AlGaN$_2$ (space group P$\bar{4}$m2, #115) by DFT (PBEsol) → theoretical band gap 2.7 eV
rock salt NaCl (space group Fm$\bar{3}$m, #225), pressure: 6 GPa by GW (G₀W₀@PBE) → theoretical band gap 8.8 eV; vs lab value: NaCl (Fm-3m) at ambient pressure: band gap = 8.9 eV
MgHgS2 (space group P-4m2), -2% biaxial strain in the (001) plane by HSE06 hybrid DFT → theoretical band gap 2.1 eV
defect chalcopyrite HgAl$_2$Te$_4$ by DFT (PBE) → theoretical band gap 1.2 eV
SnSi$_3$ (space group P3m1, #156), biaxially strained by -1% in the (0001) plane by HSE06 hybrid DFT → theoretical band gap 0.6 eV
zinc-blende AlP (space group F-43m), +0.5% biaxial strain in the (001) plane by GW (G₀W₀@PBE) → theoretical band gap 2.3 eV; vs lab value: unstrained AlP (F-43m): band gap = 2.42 eV (298 K)
Ti$_3$AlC (space group Pm$\bar{3}$m, #221), biaxially strained by -0.75% in the (001) plane by r2SCAN+rVV10 → theoretical band gap 0.0 eV
α-Zr$_2$N$_2$S by DFT-LDA → theoretical band gap 0.5 eV; vs lab value: Zr2N2S (P63/mmc): optical gap = 2.9 eV (film, nanostructure, 99 nm, ellipsometry)